Simulation summary

* AlGaO3(010) surface (Cc, No. 9), thickness t = 11.2 Å: HSE06@PBE calculated Eg (direct) 4.944 eV [experimental value: AlGaO3 (alloy, R-3c): band gap 6.45 eV (film, XPS energy-loss onset)]